Calculated properties

LDA gives Sn3As4 (P-43m) (at 2 GPa) a theoretical smallest direct gap of 0.699 eV. LDA gives Ir2Ge3 (C2/c) (remark: doubtful: it includes the strain energy of another functional's geometry) an energy of formation of -0.28 eV/atom. MACE-MPA-0 (machine-learned potential) gives tetragonal Ga1 La2 O2 (No. 139) a bulk modulus of 49 GPa. PBEsol predicts that orthorhombic Ca1 Ir1 P1 (No. 26) has a volume of 19.0 Å³/atom. r2SCAN+rVV10 predicts that hexagonal Ca1 O3 Pt1 (No. 186) has a volume of 13.8 Å³/atom. In experiments on Ca1 O3 Pt1 (Cmcm), the volume is 11.40 Å³/atom (diffraction). PBEsol predicts that orthorhombic Ca2 O5 Sc2 (No. 55) (at 6 GPa) has a volume of 12.2 Å³/atom. MACE-MPA-0 (machine-learned potential) predicts that orthorhombic Co1 Hf2 Si4 Ta1 (No. 25) has a volume of 15.5 Å³/atom. HSE06 gives orthorhombic Ag3 Hf3 Hg2 Mg1 Ti3 (No. 35) a theoretical band gap of 0.00 eV. HSE06 predicts that tetragonal Ga6 Ni1 Sr1 (No. 123) has a density of states within about 0.2 eV of the Fermi level of 0.250 states/eV per atom, a shear modulus (Hill average) of 37.31 GPa, a Young's modulus (Hill average) of 95.11 GPa, an elastic constant C11 of 128.5 GPa, an elastic constant C12 of 25.93 GPa and an elastic constant C13 of 46.23 GPa. PBEsol gives trigonal Cl6 K1 Li1 Mn1 (No. 149) a volume of 25.6 Å³/atom. r2SCAN gives Pt3Ni2CuAl6 (Cmmm) (-2.25% biaxial strain in the (001) plane) a density of states within about 0.4 eV of the Fermi level of 0.352 states/eV per atom, an energy relative to the unstrained cell of 2.761 meV/atom and a mean in-plane stress, positive in tension of -1.609 GPa. r2SCAN gives tetragonal Mo5 Ta2 W1 (No. 139) a density of states within about 0.2 eV of the Fermi level of 0.468 states/eV per atom, a shear modulus (Hill average) of 118.0 GPa, a Young's modulus (Hill average) of 308.1 GPa, an elastic constant C11 of 411.7 GPa, an elastic constant C12 of 218.4 GPa and an elastic constant C13 of 159.8 GPa. optPBE-vdW gives trigonal Hf3 N1 Si2 (No. 164) a volume of 16.6 Å³/atom. PBEsol predicts that triclinic Mn1 Na1 O5 P1 (No. 2) has a volume of 10.4 Å³/atom. HSE12s gives YCuO3 (R-3c) (+0.8% biaxial strain in the (0001) plane) a density of states within about 0.2 eV of the Fermi level of 0.165 states/eV per atom, an energy relative to the unstrained cell of 1.592 meV/atom and a mean in-plane stress, positive in tension of 2.961 GPa. r2SCAN predicts that tetragonal Cu2 Gd2 In1 (No. 127) has an elastic Debye temperature of 245.7 K. SevenNet-l3i5+D3(BJ) (machine-learned potential) gives rhombohedral I2 O1 Th1 (No. 160) an elastic constant C44 of 6.25 GPa and a Poisson's ratio (Hill average) of 0.332. PBEsol predicts that tetragonal Al2 Ni1 (No. 140) has a density of states within about 0.4 eV of the Fermi level of 0.406 states/eV per atom. LDA gives rhombohedral Pt3 Se5 Te1 (No. 146) a theoretical band gap of 0.00 eV. r2SCAN+D3(BJ)-ATM gives monoclinic C13H10N4O5 (No. 5) (+3% biaxial strain in (010), no Poisson relaxation) an energy relative to the unstrained cell of 1.683 meV/atom and a mean in-plane stress, positive in tension of 0.800 GPa. PBEsol predicts that trigonal Al4 As3 Ga2 N3 (No. 156) (+1.6% strain applied along the [1-100] axis) has a mean transverse strain of -0.461 %. DD-RSH-CAM+SOC predicts that CH6N3O4Re (P-1) (at 4 GPa) has a theoretical smallest direct gap of 6.197 eV and a median energy of the optical transitions of 11.56 eV. r2SCAN gives Mg3P2 (C2/m) a mean electron mass of 0.44 m_e. PBEsol gives YBiCu2Te4 (P2/m) an onset of strong absorption (10 per μm) of 1.562 eV, a reflectance at 589 nm of 53.33 %, a refractive index at 589 nm of 5.552, an extinction coefficient at 589 nm of 2.157, a refractive index at 193 nm of 1.302 and an extinction coefficient at 193 nm of 1.997.